Crystal  Symmetry  System  Method  Result  lab value
beta-tin elemental silicon  I4₁/amd  -  PBE  lattice parameter along the a axis 4.803 angstrom; unit-cell parameter c 2.673 angstrom; density 3.025 g/cm^3; mean NN distance 2.493 angstrom; shortest interatomic distance d_min 2.493 angstrom  Si (diamond type, Fd-3m): density 2.33 g/cm³
rock-salt NaCl  -  Se_Cl, 1 in 27  PBEsol  lattice parameter along the a axis 5.627 angstrom; mean distance between the dopant and its 6 nearest neighbours 2.907 angstrom; change in cell volume per atom 0.905 %  -
HfTiSe₂Te₂  P3m1  As_Se (next to 3 Hf), 25% As  PBE+D3(BJ)  lattice parameter along the a axis 3.647 angstrom; unit-cell parameter c 12.48 angstrom; mean distance between the dopant and its 3 nearest neighbours 2.662 angstrom; change in cell volume per atom -2.907 %  -
Ti₃Nb₂CN₄  Cm  -  r²SCAN  lattice parameter along the a axis 10.14 angstrom; unit-cell parameter b 3.062 angstrom; unit-cell parameter c 7.515 angstrom; β (conventional cell) 119.7 degrees  -
Ga₂AlBSb₄  R3m  -  PBEsol  lattice parameter along the a axis 4.176 angstrom; unit-cell parameter c 41.36 angstrom  -
Si₂CGe  P3m1  B_C (site 2 of 2), 25% B  r²SCAN  lattice parameter along the a axis 3.463 angstrom; unit-cell parameter c 11.90 angstrom; mean distance between the dopant and its 4 nearest neighbours 2.048 angstrom; change in cell volume per atom 1.156 %  -
MoSSe  P3̄m1  -  r2SCAN+D3(BJ)  lattice parameter along the a axis 3.238 angstrom; unit-cell parameter c 12.75 angstrom  -
nickel sulphide  P3̄m1  Cl_S, 1 in 18  PBE  lattice parameter along the a axis 3.458 angstrom; unit-cell parameter c 5.213 angstrom; mean distance between the dopant and its 6 nearest neighbours 2.556 angstrom; change in cell volume per atom 0.894 %  -
TaNbC2  P-6m2  -  PBEsol  lattice parameter along the a axis 3.024 angstrom; unit-cell parameter c 5.715 angstrom; density 10.93 g/cm^3; mean NN distance 2.255 angstrom; shortest interatomic distance d_min 2.254 angstrom  -
CdZnPbO4  Pmma  -  PBE  lattice parameter along the a axis 6.358 angstrom; unit-cell parameter b 3.415 angstrom; unit-cell parameter c 9.109 angstrom; density 7.540 g/cm^3; mean NN distance 2.091 angstrom; avg. distance from Pb to its 6 NNs 2.242 angstrom  -
TiS  P-6m2  -  PBEsol  lattice parameter along the a axis 3.220 angstrom; unit-cell parameter c 3.185 angstrom; density 4.641 g/cm^3; mean NN distance 2.448 angstrom; shortest interatomic distance d_min 2.448 angstrom  a = 3.287, c = 3.21 Å (powder); TiS (P63/mmc): density 4.46 g/cm³
GeSi₃  P3m1  As_Ge, 11.1% As  PBE  lattice parameter along the a axis 3.900 angstrom; unit-cell parameter c 6.421 angstrom; mean distance between the dopant and its 4 nearest neighbours 2.445 angstrom; change in cell volume per atom -0.039 %  -
TiSiC₂  Cm  As_C (site 8 of 8), 1 in 24  r²SCAN  lattice parameter along the a axis 5.559 angstrom; unit-cell parameter b 3.209 angstrom; unit-cell parameter c 21.58 angstrom; mean distance between the dopant and its 4 nearest neighbours 2.397 angstrom; change in cell volume per atom 2.489 %  -
Li₃Al₂  R3̄m  -  PBEsol  lattice parameter along the a axis 4.430 angstrom; unit-cell parameter c 14.01 angstrom  a = 4.482, c = 14.18 Å (powder X-ray diffraction)
HfSiGe  F222  -  PBEsol  lattice parameter along the a axis 5.079 angstrom; unit-cell parameter b 8.671 angstrom; unit-cell parameter c 8.966 angstrom; density 9.393 g/cm^3; mean NN distance 2.660 angstrom; avg. distance from Hf to its 10 NNs 2.825 angstrom  -
RuNiAgAl₂  I4mm  Pd_Ru, 1 in 5  PBE  lattice parameter along the a axis 3.152 angstrom; unit-cell parameter c 14.49 angstrom; mean distance between the dopant and its 9 nearest neighbours 2.726 angstrom; change in cell volume per atom 0.716 %  -